DFT results

At the r2SCAN meta-GGA level, Nb12IrPt3 (No. 47) shows a reflectivity at 450 nm of 68 %, a reflectivity at 550 nm of 66 %, a reflectivity at 633 nm of 66 % and a reflectivity at 650 nm of 66 %.

According to r2SCAN meta-GGA, NbNiAl (No. 74) has a second-order elastic constant C11 of 392 GPa, a second-order elastic constant C12 of 84.8 GPa, a second-order elastic constant C13 of 102 GPa, a second-order elastic constant C22 of 351 GPa, a second-order elastic constant C23 of 110 GPa and a second-order elastic constant C33 of 358 GPa.

At the HSE06 hybrid DFT level, C2H6ClN5 (P212121) shows a calculated minimum direct band gap of 5.78 eV and a calculated band gap with SOC of 5.73 eV.

At the r2SCAN meta-GGA level, TiPd12Bi3 (P4/mmm) shows a ħω_p of 3.09 eV, an rms Fermi velocity ⟨v_F²⟩^(1/2) of 2.79 ×10⁵ m/s, a λ × ρ0 of 16.7 ×10⁻¹⁶ Ω m², a smallest intraband plasma frequency of 2.50 eV, a Drude plasma energy (maximum over directions) of 3.35 eV and a ρλ product along the best axis of 14.6 ×10⁻¹⁶ Ω m².

At the r2SCAN with spin–orbit coupling level, RbSbF6 (No. 148) shows a valence-band spin-splitting energy of 0.00 meV, an α (VB spin splitting) of 0.00 eV Å, a conduction-band spin splitting Δc of 0.00 meV and a conduction band spin splitting parameter αc of 0.00 eV Å.

According to r2SCAN+U, Sr3Co2TiO9 (No. 5) has a second-order elastic constant C44 of 74.8 GPa, a second-order elastic constant C55 of 76.0 GPa, a second-order elastic constant C66 of 84.1 GPa, a second-order elastic constant C15 of 11.2 GPa, a second-order elastic constant C25 of -14.1 GPa and a second-order elastic constant C35 of -5.7 GPa.

At the r2SCAN meta-GGA level, La8IrPd2 (No. 12) shows a bulk modulus of 30 GPa.

According to r2SCAN meta-GGA, Cu4Zn8In (No. 139) has a worst-axis resistivity scaling figure of merit ρ0 × λ of 13.2 ×10⁻¹⁶ Ω m².

At the r2SCAN meta-GGA level, K6ZnF12 (R-3) shows a principal component of the electric field gradient at the potassium site of 1.54 ×10²¹ V/m², a ηQ(K) of 0.97, a magnitude of the K quadrupole coupling constant of 2.25 MHz, a highest K NQR frequency of 1.29 MHz, a principal component of the electric field gradient at the zinc site of 0.65 ×10²¹ V/m² and a ηQ(Zn) of 0.00.

At the r2SCAN+rVV10 level, CsRbAu2ZrTe4 (No. 3) shows an average Cs Bader charge of 0.76 e, an average Rb Bader charge of 0.81 e, an average Au Bader charge of -0.40 e, an average Zr Bader charge of 1.69 e and an average Te Bader charge of -0.61 e.

At the r2SCAN meta-GGA level, Sr6PdAu5 (Cmmm) shows a mean atoms-in-molecules (AIM) basin volume for Sr of 19.4 Å3, a mean atoms-in-molecules (AIM) basin volume for Pd of 33.5 Å3 and a mean atoms-in-molecules (AIM) basin volume for Au of 35.3 Å3.

At the r2SCAN meta-GGA level, Nb4WMo5 (No. 123) shows an electronic density of states N(EF) with SO coupling of 0.55 per eV per atom.

At the r2SCAN meta-GGA level, monoclinic CdSiO3 shows a mean atoms-in-molecules (AIM) basin volume for Cd of 14.8 Å3, a mean atoms-in-molecules (AIM) basin volume for Si of 2.8 Å3 and a mean atoms-in-molecules (AIM) basin volume for O of 15.3 Å3.

At the r2SCAN meta-GGA level, Sc2Mg3Ni2 (Cmmm) shows a principal component of the electric field gradient at the scandium site of 2.00 ×10²¹ V/m², a ηQ(Sc) of 0.68, a magnitude of the Sc quadrupole coupling constant of 10.6 MHz, a highest Sc NQR frequency of 2.17 MHz, a principal component of the electric field gradient at the nickel site of 6.35 ×10²¹ V/m² and a ηQ(Ni) of 0.87.

At the r2SCAN meta-GGA level, ZrO2 (C2/m) shows a cell volume per atom of 14.9 Å^3/atom. Experimentally, ZrO2 (P21/c) has a volume of 11.74 Å³/atom (diffraction).

At the r2SCAN meta-GGA level, Sc5Fe2Ag (I4/mcm) shows a mean atoms-in-molecules (AIM) basin volume for Sc of 13.9 Å3, a mean atoms-in-molecules (AIM) basin volume for Fe of 27.9 Å3 and a mean atoms-in-molecules (AIM) basin volume for Ag of 35.2 Å3.